{"compound": "CaVS2", "space_group": "R-3m", "method": "r²SCAN", "calculated VBM–CBM gap [eV]": 1.7}
{"compound": "Au₂CsAs", "space_group": "No. 129", "method": "HSE", "calculated VBM–CBM gap [eV]": 0.9}
{"compound": "AuCuK₂Br₆", "space_group": "No. 14", "method": "r2SCAN+rVV10", "calculated VBM–CBM gap [eV]": 0.4}
{"compound": "BaSi₂S₅", "space_group": "No. 157", "method": "GW (G0W0@r2SCAN)", "calculated VBM–CBM gap [eV]": 4.2}
{"compound": "TcF4", "space_group": "Fdd2", "method": "r²SCAN", "calculated VBM–CBM gap [eV]": 2.3}
{"compound": "CrInLa₂O₆", "space_group": "No. 14", "method": "GGA-PBE", "calculated VBM–CBM gap [eV]": 1.4}
{"compound": "CaSnN2", "space_group": "R-3m", "method": "HSE06 with spin-orbit coupling", "calculated VBM–CBM gap [eV]": 2.8, "observed": "band gap = 2.3 eV (UV-vis diffuse reflectance)"}
{"compound": "PdICl", "space_group": "No. 156", "method": "HSE", "calculated VBM–CBM gap [eV]": 1.5}
{"compound": "PdNiGe", "space_group": "No. 189", "method": "r²SCAN", "calculated VBM–CBM gap [eV]": 0.0}
{"compound": "BaK₄As₂", "space_group": "No. 62", "method": "r2SCAN+rVV10", "calculated VBM–CBM gap [eV]": 0.9}
{"compound": "VTiRb₂F₆", "space_group": "No. 12", "method": "HSE", "calculated VBM–CBM gap [eV]": 2.1}
{"compound": "B₃Se₂S₃I", "space_group": "No. 62", "system": "no spin", "method": "r2SCAN+rVV10", "calculated VBM–CBM gap [eV]": 1.0}
{"compound": "Cu₃Mg₂YAs₄", "space_group": "No. 129", "system": "no spin", "method": "r²SCAN", "calculated VBM–CBM gap [eV]": 0.0}
{"compound": "kalsilite (AlKSiO₄)", "space_group": "No. 173", "method": "DD-r2SCANH", "calculated VBM–CBM gap [eV]": 8.9}
{"compound": "Ni₃Sb₂S₂", "space_group": "No. 166", "method": "HSE", "calculated VBM–CBM gap [eV]": 0.0}
{"compound": "Hg₃BaSe₄", "space_group": "No. 23", "method": "HSE", "calculated VBM–CBM gap [eV]": 1.7}